Simulation summary

[PBEsol+SOC] tetragonal Ta-Mn-Fe-Ru compound Ta2MnFeRu4 (space group I4/mmm): net spin moment = 0.99 Bohr magnetons per atom
[DFT (LDA)] stannite Cu2MnSnSe4, +2% equibiaxial strain in (001), other strain components zero: net spin moment = 0.61 Bohr magnetons per atom
[r2SCAN+D3(BJ)] VS2 (space group R-3m): net spin moment = 0.32 Bohr magnetons per atom
[LDA (VWN)] cubic rubidium lithium molybdenum fluoride Rb2LiMoF6 (space group Fm-3m): net spin moment = 0.30 Bohr magnetons per atom
[DFT (LDA)] L12 FePd3: net spin moment = 1.05 Bohr magnetons per atom [experiment: saturation moment per atom = 1.09 μB (experimental moment per formula unit)]
[DFT (LDA)] Mg2LiNi (space group P4/mmm), on the lattice of Mg2PdNi: net spin moment = 0.00 Bohr magnetons per atom
[optB88-vdW] tetragonal platinum cobalt nickel silicide PtCoNi2Si2 (space group P4mm), at the lattice parameters of PtPdNi2Si2: net spin moment = 0.05 Bohr magnetons per atom
[DFT-r2SCAN] tetragonal Fe-Co-Sn compound FeCoSn4 (space group I422): net spin moment = 0.54 Bohr magnetons per atom
[DFT-r2SCAN] orthorhombic CaEu2La3Zn3In3 (space group Imm2): net spin moment = 1.22 Bohr magnetons per atom
[DFT-r2SCAN] tetragonal Mn-Bi compound Mn2Bi (space group P4/nmm) (remark: not the ground state; doubtful: two programs disagree under PBEsol): net spin moment = 2.62 Bohr magnetons per atom
[DFT-HSE06] rhombohedral calcium copper fluoride CaCuF6 (space group R-3), biaxially strained by +1.6% in the (0001) plane: net spin moment = 0.12 Bohr magnetons per atom
[DFT-r2SCAN] tetragonal cesium lithium manganese telluride CsLiMnTe2 (space group I-4m2), biaxially strained by -1.6% in the (001) plane (remark: not the ground state): net spin moment = 1.00 Bohr magnetons per atom
[DFT-HSE06] monoclinic BaMnSO (space group P2_1/m), biaxially strained by +1% in the (010) plane: net spin moment = 0.00 Bohr magnetons per atom
[PBEsol0] NiWO4 (space group P2/c), +2% biaxial strain in the (001) plane (remark: not the ground state): net spin moment = 0.33 Bohr magnetons per atom
[PBEsol+SOC] tetragonal Cr-Ir compound Cr7Ir (space group I4/mmm) (remark: doubtful): net spin moment = 0.30 Bohr magnetons per atom
[DFT-PBEsol] hexagonal Ti-Ag compound TiAg3 (space group P6_3/mmc), biaxially strained by -2% in the (0001) plane: net spin moment = 0.21 Bohr magnetons per atom